Calculated properties

CoCl2 (C2/m) by rev-vdW-DF2 (remark: not the ground state) => largest spin moment on one atom 2.421 μB; vs observed: CoCl2 (rhombohedral, R-3m): ordered moment = 3.1 μB (for Co, neutron diffraction)
MnGe3SSe3 (R3m) by GGA-PBE => largest spin moment on one atom 4.237 μB
CdMnGeO5 (C2/c) by r²SCAN => largest spin moment on one atom 2.910 μB
As2FeAlO6 (R3m) by HSE06 => largest spin moment on one atom 4.213 μB
CdCr2S4 thiospinel, +1% equibiaxial strain in (001), other strain components zero by GGA-PBEsol => largest spin moment on one atom 2.938 μB; vs observed: unstrained CdCr2S4 (normal cubic spinel, Fd-3m): ordered moment = 3 μB (single crystal, for Cr, 2 K, SQUID magnetometry)
MgNiO2 (R-3m) by GGA-PBE => largest spin moment on one atom 1.584 μB
Mg2EuPd9 (R-3m) by PBE+U => largest spin moment on one atom 6.700 μB
LaSb2FeO6 (R3), pressure: 7.5 GPa by GGA-PBE => largest spin moment on one atom 4.079 μB
Ni4TiGeO8 (F-43m) by HSE06 (remark: not the ground state) => largest spin moment on one atom 1.694 μB
Cd2CrO4 (Pbam) by PBE+U => largest spin moment on one atom 2.140 μB
InCrO3 (Pna2_1), moments aligned ferromagnetically by PBE+U => largest spin moment on one atom 2.995 μB; vs observed: InCrO3 (Pnma): ordered moment = 2.5 μB (for Cr, at 1.5 K, by neutron diffraction, on a polycrystal)
K2NiF4 (I4/mmm) by GGA-PBEsol => largest spin moment on one atom 1.711 μB; vs observed: ordered moment = 2 μB (K2NiF4 type, for Ni)
2H-BaMnO3 (P6_3/mmc), moments aligned ferromagnetically by GGA-PBE => largest spin moment on one atom 2.728 μB; vs observed: BaMnO3 (P63/mmc): ordered moment = 1.31 μB (for Mn, 1.7 K, neutron powder diffraction)
NiO (R-3m) by r²SCAN+rVV10 => largest spin moment on one atom 1.565 μB; vs observed: ordered moment = 1.8 μB (NaCl type, rhombohedrally distorted, for Ni)
TaCrCu6 (P2_1/m) by GGA-PBE => largest spin moment on one atom 3.210 μB
MnSe (R-3m), (11-20) in-plane biaxial strain of -2% by HSEsol => largest spin moment on one atom 4.346 μB